Calculated properties

W₂NbRu₂Cu (space group P4mm) by HSE06 → calculated bandgap 0.00 eV
Hg₃CdS₄ (space group P4̄3m), same cell size and shape as Hg₃ZnS₄ by MS1 → calculated minimum vertical band gap 0.203 eV
Ti₂Bi₅O₁₂ (space group C2/m) by BEEF-vdW → calculated bandgap 0.00 eV
1T-CrSe₂ by HSE06 → calculated bandgap 0.00 eV; vs measured: CrSe2 (1H (trigonal prismatic) monolayer, P63/mmc): band gap = 0.75 eV (monolayer, film, nanostructure, scanning tunneling spectroscopy)
TaIrTiAl (space group F4̄3m) by HSE06 (remark: not the ground state) → lowest zone-centre optic mode frequency (negative when imaginary) 148.8 1/cm
Cd₂Mg₅Se₇ (space group R3m) by PBEsol → Debye characteristic temperature from elastic data 217.4 K
Mg₄Pd₂SnGe (space group P6̄m2) by HSE12 → calculated bandgap 0.00 eV
ilmenite-type MnNiO₃ (space group R3̄), biaxial ε∥ = -3%, (0001) plane by PBEsol → lowest zone-centre optic mode frequency (negative when imaginary) 202.2 1/cm
Ti₂Pt₂Pd₂InAl (space group P4̄m2) by r²SCAN → ρ_calc 11.08 g/cm^3, avg. NN distance rNN 2.689 angstrom, lattice parameter a 4.329 angstrom, unit-cell edge length c 6.725 angstrom, ⟨dNN⟩ (Pd site, 13-fold coordination) 2.866 angstrom
NbSi₄GeC₄ (space group Cm) by PET-OMat-S (machine-learned potential) → lowest zone-centre optic mode frequency (negative when imaginary) 100.7 1/cm
WC-type ZrSe by PET-OMAD-S (machine-learned potential) → isotropic shear modulus μ (Hill approximation) 77.97 GPa, VRH Young's modulus 192.4 GPa, elastic stiffness c11 182.8 GPa, elastic stiffness c12 65.16 GPa, elastic stiffness c13 91.68 GPa, elastic stiffness c33 241.6 GPa
HfTa (space group Fd-3m) by HISS → V/N 20.1 Å3/atom
AgZn2Ga (space group R3m), +3.38% shear strain between [1-100] and [11-20] by PET-MAD-S 1.6 (machine-learned potential) (remark: without LO-TO splitting) → top zone-centre optical mode 210 1/cm
TaNiGa (space group I4mm) by optPBE-vdW → V/N 14.4 Å3/atom
MoN₂ (space group P6₃/mmc), at 20 GPa by r²SCAN → lowest zone-centre optic mode frequency (negative when imaginary) 160.1 1/cm, directionally averaged lattice thermal conductivity κL at 300 K 166.0 W/(m K), lattice thermal conductivity perpendicular to the c axis at 300 K 158.2 W/(m K), lattice thermal conductivity in the c direction at 300 K 181.8 W/(m K), direction-averaged lattice contribution to the thermal conductivity at 300 K with every element isotopically pure 249.3 W/(m K)
VInSbF₆ (space group P3), (0001) biaxial strain, ε∥ = +2%, ε⊥ = 0 by r²SCAN → largest atomic spin magnetic moment 2.366 μ_B